DFT results

Formula	Symmetry	System	Functional	Remark	V/N [Å^3/atom]	experiment
CaBiN	Pmmn	-	PET-OMAD-S (machine-learned potential)	-	20.9	-
HfSeH2	Pmn2_1	-	GGA-PBEsol	-	11.6	-
Sr2PdCuP2	P-6m2	-	r²SCAN	-	21.4	-
Na2Ag3F4Br	Cm	-	LDA	-	14.9	-
MgZn5Te6	P3m1	-	MACE-MPA-0 (machine-learned potential)	-	30.6	-
diamond cubic Si	Fd-3m	-	GFN1-xTB (tight binding)	-	22.0	volume = 20.02 Å³/atom (300 K, diffraction)
Ag2TeF6	P-31m	-	r²SCAN	doubtful: it relaxed to a cell whose proportions differ from the given one's by over 8%	16.2	-
Hf2Nb3Mo	Cmmm	-	SevenNet-0 (machine-learned potential)	-	18.8	-
nickel(II) oxide (NiO)	R-3m	-2.25% uniaxial strain along [11-20]	LDA	-	8.4	unstrained NiO (Fm-3m): volume = 9.11 Å³/atom (diffraction)
CaZrCu2	P4/mmm	-	r²SCAN	-	19.6	-
La2BiO2	I4/mmm	-	r2SCAN+D3(BJ)	-	23.3	-
Sc2C3N6	C2/m	-	WC	-	10.7	-